Calculated properties

Compound & Space group & experiment & Theory & Remark & Result \\
\hline
AgCuIn4 & Cmme, no. 67 & - & r²SCAN+SOC & doubtful: it includes the strain energy of another functional's geometry & formation energy -0.02 eV per atom \\
L12 MnPt3 & - & a = 3.9 Å (diffraction) & PBE & - & lattice constant a 3.928 Å; density 17.54 g/cm³; mean distance to the nearest neighbour 2.777 Å; shortest distance between two atoms 2.777 Å \\